In$_{4}$Se$_{3}$S, nanosheet, biaxial strain ε$_{∥}$ = +1.6% by GGA-PBE → theoretical band gap 1.19 eV
cubic NbHg$_{6}$ (space group No. 225) by PET-OMat-S (machine-learned potential) → shear modulus (Hill average) 18.92 GPa, Young's modulus (Hill average) 50.62 GPa, elastic constant C11 67.88 GPa, elastic constant C12 44.13 GPa, elastic constant C44 25.85 GPa
W$_{2}$S$_{3}$Se, nanosheet, uniaxial ε = +3% along the shortest lattice translation by GFN1-xTB (tight binding) → theoretical band gap 1.91 eV
RbTe2Se6 (space group R-3m), at 3 GPa by r²SCAN → density of states within about 0.4 eV of the Fermi level 0.435 states/eV per atom
Cs2Pb2Cl3Br3 (space group P-4m2) by GGA-PBE → volume 40.7 Å³ per atom
ZnSiCl$_{6}$, nanosheet by GGA-PBEsol → theoretical band gap 3.85 eV
cubic Fe$_{7}$W (space group No. 229), [110], [001] shear strain component = +0.75% by DFT-LDA → net moment 1.67 μB per atom
tetragonal Ga$_{3}$P$_{2}$As (space group No. 119) by GFN1-xTB (tight binding) → bulk modulus 65 GPa
Mn5Si3-type Y$_{5}$Si$_{3}$, -0.5% strain applied along the [0001] axis by PET-OMAD-S (machine-learned potential) → volume 23.8 Å³ per atom
TiMo3Co8 (space group P-4m2), +2% biaxial strain in the (001) plane, other dimensions held by PET-OMat-S (machine-learned potential) → energy relative to the unstrained cell 13.26 meV/atom, mean in-plane stress, positive in tension 8.468 GPa
tetragonal Ga$_{3}$AlP$_{4}$ (space group No. 115) by DFT-LDA → theoretical band gap 1.44 eV
tetragonal Sn$_{2}$CGe (space group No. 115) by SevenNet-l3i5 (machine-learned potential) → shear modulus (Hill average) 14.74 GPa, Young's modulus (Hill average) 41.38 GPa, elastic constant C11 81.01 GPa, elastic constant C12 65.11 GPa, elastic constant C13 63.47 GPa, elastic constant C33 103.8 GPa
cristobalite-type GeO$_{2}$ (space group No. 92), (110) in-plane biaxial strain of -1.6% by GGA-PBEsol → theoretical smallest direct gap 3.362 eV [measured: unstrained GeO2 (rutile, P42/mnm): band gap = 4.68 eV (10 K, optical absorption)]
rhombohedral Sm$_{2}$YCdZn$_{4}$ (space group No. 166), -1% strain applied along the [0001] axis by DFT-LDA → density of states within about 0.2 eV of the Fermi level 2.423 states/eV per atom, spin polarisation near the Fermi level 76.57 %, largest spin moment on one atom 5.447 μB, energy relative to the unstrained cell 0.689 meV/atom, uniaxial stress, positive in tension -1.101 GPa
tetragonal Mn$_{2}$PtNi$_{5}$ (space group No. 123) by AM05 → volume 11.4 Å³ per atom
Sn3ReS8 (space group P-6m2) by PBE+D3(BJ) → density 5.360 g/cm³, mean distance to the nearest neighbour 2.552 Å, lattice constant a 3.490 Å, lattice constant c 23.46 Å, mean distance from the Sn site to its 6 nearest neighbours 2.589 Å
VH (space group Fm-3m), on the lattice of CoH by GGA-PBEsol → mean distance to the nearest neighbour 1.826 Å, mean distance from the V site to its 6 nearest neighbours 1.826 Å
rock-salt LiH, (111) in-plane biaxial strain of -2.4% by GW (G0W0 from PBE) → theoretical smallest direct gap 4.779 eV
tetragonal CaNb$_{2}$O$_{6}$ (space group No. 136), (001) in-plane biaxial strain of -1.2% by GGA-PBEsol → hole mass (harmonic mean over directions) 2.261 m_e, energy relative to the unstrained cell 3.855 meV/atom, mean in-plane stress, positive in tension -3.837 GPa
monoclinic Ta$_{4}$WMo$_{3}$N$_{8}$ (space group No. 12), (010) in-plane biaxial strain of +0.75% by PET-OMat-S (machine-learned potential) → energy relative to the unstrained cell 2.527 meV/atom, mean in-plane stress, positive in tension 5.028 GPa
rhombohedral Cd$_{3}$ZnS$_{3}$Se (space group No. 160) by GGA-PBEsol → bulk modulus 62 GPa
hexagonal CdGeSe$_{2}$ (space group No. 187) by DFT-LDA (remark: doubtful: it includes the strain energy of another functional's geometry) → energy of formation -0.05 eV per atom
tetragonal CuPdSn (space group No. 139) by r²SCAN (remark: doubtful: it includes the strain energy of another functional's geometry) → energy of formation -0.25 eV per atom
trigonal Mo$_{2}$STe$_{3}$ (space group No. 156), (0001) in-plane biaxial strain of +1% by rev-vdW-DF2 → volume 23.6 Å³ per atom
orthorhombic MgZnO$_{2}$ (space group No. 59), +3.6% strain applied along the [001] axis by rigid-ion Morse (force field) → volume 9.5 Å³ per atom
14H-SiC, (0001) in-plane biaxial strain of -1.6% by PBE+D3(BJ) → hole mass (harmonic mean over directions) 0.748 m_e [measured: unstrained SiC (4H, P63mc): hole mass = 1 m_e (density-of-states)]
orthorhombic KMnF$_{5}$ (space group No. 64) by r²SCAN → largest spin moment on one atom 2.790 μB
rhombohedral KLiTa$_{2}$O$_{6}$ (space group No. 146), (0001) in-plane biaxial strain of +2.4% by GGA-PBE → strain normal to the (0001) plane -1.697 %
TaGaS2Se2 (space group Pm) by r²SCAN+D3(BJ) → density 5.763 g/cm³, mean distance to the nearest neighbour 2.412 Å, lattice constant a 5.983 Å, lattice constant b 3.521 Å, lattice constant c 6.485 Å, β of the conventional cell 94.39 °
tetra-auricupride (AuCu) by GGA-PBEsol → density of states within about 0.2 eV of the Fermi level 0.286 states/eV per atom
C3Si (space group P-4m2) by SevenNet-0 (machine-learned potential) (remark: doubtful: it relaxed to a cell whose proportions differ from the given one's by over 8%) → shear modulus (Hill average) 212.1 GPa, Young's modulus (Hill average) 513.4 GPa, elastic constant C11 621.9 GPa, elastic constant C12 22.47 GPa, elastic constant C13 209.3 GPa, elastic constant C33 546.1 GPa
trigonal NbRuCN (space group No. 156) by rSCAN → density of states within about 0.2 eV of the Fermi level 0.599 states/eV per atom, mean Fermi velocity 2.997 10⁵ m/s